{"compound": "BaSrCdSb2", "space_group": "#36", "method": "DFT-HSE06", "ΔEf [eV atom⁻¹]": -1.0}
{"compound": "Fr2MoOBr5", "space_group": "#107", "system": "with the lattice vectors of Fr2MoOCl5", "method": "HISS", "highest spin moment of any atom [μB]": 0.490}
{"compound": "Ti2NbNi", "space_group": "#123", "method": "DFT-r2SCAN", "volume per atom [Å³ per atom]": 15}
{"compound": "NbNiSi2", "space_group": "P4/nmm", "method": "DFT-HSE06", "computed energy gap [eV]": 0.0}
{"compound": "LiAg3TiS4", "space_group": "#215", "method": "DFT-HSE06", "computed energy gap [eV]": 2.5}
{"compound": "NbW2C2N", "space_group": "#38", "method": "DFT-HSE06", "ΔEf [eV atom⁻¹]": -0.5}
{"compound": "Ba2CaScSb2", "space_group": "#115", "method": "optB88-vdW", "density of states N(E) averaged over approximately EF ± 0.2 eV [states/eV per atom]": 1.510, "GH [GPa]": 13.00, "aggregate Young's modulus Y (VRH) [GPa]": 33.67, "stiffness matrix element C11 [GPa]": 52.18, "stiffness matrix element C12 [GPa]": 23.27, "stiffness matrix element C13 [GPa]": 17.79}
{"compound": "In2TeS", "space_group": "#31", "system": "[001] axis strained uniaxially by +1%", "method": "DFT-r2SCAN", "unit-cell parameter a [Å]": 4.216, "lattice constant b [Å]": 5.093, "unit-cell parameter c [Å]": 11.16, "calculated density [g/cm³]": 5.396, "average nearest-neighbor distance [Å]": 2.632, "minimum first-shell distance around S [Å]": 2.539}
{"compound": "thorite (ThSiO4)", "method": "DFT-r2SCAN", "bulk modulus K [GPa]": 179}
{"compound": "CuSiSO2", "space_group": "#26", "system": "pressure: 1 GPa", "method": "rMS-RPBEl", "remark": "doubtful: the k-mesh, or the interpolation on it, may be too coarse", "net spin moment [μB/atom]": 0.1}
{"compound": "KSeO4", "space_group": "#2", "method": "MACE-MPA-0 (machine-learned potential)", "volume per atom [Å³ per atom]": 18}
{"compound": "YPtAg", "space_group": "#63", "method": "PET-OMat-S (machine-learned potential)", "GH [GPa]": 33.61, "aggregate Young's modulus Y (VRH) [GPa]": 90.57, "Voigt-Reuss-Hill Poisson ratio ν_VRH": 0.347, "polycrystalline longitudinal sound velocity [km/s]": 3.705, "transverse sound velocity vt of the polycrystalline aggregate [km/s]": 1.791, "elastic Debye temperature θD [K]": 218.2}
{"compound": "Sc2InN", "space_group": "#166", "method": "DFT-r2SCAN", "unit-cell parameter a [Å]": 3.268, "unit-cell parameter c [Å]": 22.21, "calculated density [g/cm³]": 5.305, "average nearest-neighbor distance [Å]": 2.461}
{"compound": "AgSnGaF6", "space_group": "#143", "method": "DFT-r2SCAN", "lowest Γ-point phonon frequency excluding acoustic modes (imaginary reported as negative) [1/cm]": 72.26, "one-third of the trace of the high-frequency dielectric tensor": 2.980, "orientationally averaged refractive index in the long-wavelength limit": 1.726, "birefringence (ne − no)": -0.089}
{"compound": "Ge3La2S6", "space_group": "R3m", "method": "r2SCAN+rVV10", "calculated density [g/cm³]": 4.223, "average nearest-neighbor distance [Å]": 2.660, "unit-cell parameter a [Å]": 3.944, "unit-cell parameter c [Å]": 60.26, "La-site bond length averaged over the 6 nearest neighbours [Å]": 2.867}
{"compound": "Rh3Pd3Zn3InGa2", "space_group": "#35", "method": "DFT-r2SCAN", "calculated density [g/cm³]": 10.45, "average nearest-neighbor distance [Å]": 2.595, "unit-cell parameter a [Å]": 4.372, "lattice constant b [Å]": 13.12, "unit-cell parameter c [Å]": 5.973, "mean nearest-neighbour (NN) distance of gallium for a coordination number of 14 [Å]": 2.819}
{"compound": "Cd5STe4", "space_group": "#160", "system": "[1-100] axis strained uniaxially by -1.6%", "method": "DFT-PBEsol", "remark": "without LO-TO splitting", "highest-frequency Γ mode without LO–TO splitting [1/cm]": 266}
{"compound": "BaCa3SbTe2Cl", "space_group": "#71", "method": "PET-MAD-S 1.6 (machine-learned potential)", "elastic Debye temperature θD [K]": 226.3}
{"compound": "K2ZnSe2", "space_group": "#72", "method": "DFT-HSE06", "ΔEf [eV atom⁻¹]": -1.2}
{"compound": "Ca2IrO3", "space_group": "Immm", "method": "DFT-PBEsol", "density of states N(E) averaged over approximately EF ± 0.2 eV [states/eV per atom]": 0.350}
{"compound": "LaAuNiZn", "space_group": "R3m", "method": "HSE03", "volume per atom [Å³ per atom]": 20}
{"compound": "BiGaF6", "space_group": "#148", "system": "biaxial ε∥ = +0.5%, (11-20) plane", "method": "DFT-PBEsol", "remark": "without LO-TO splitting", "highest-frequency Γ mode without LO–TO splitting [1/cm]": 573}
{"compound": "B8 MgTe", "system": "biaxial ε∥ = -3%, (11-20) plane", "method": "MACE-MPA-0 (machine-learned potential)", "volume per atom [Å³ per atom]": 26, "experimental value": "unstrained MgTe (P63mc): volume = 32.42 Å³/atom (diffraction)"}
{"compound": "SrCaCu4Si4", "space_group": "#65", "method": "DFT-PBEsol", "ΔEf [eV atom⁻¹]": -0.4}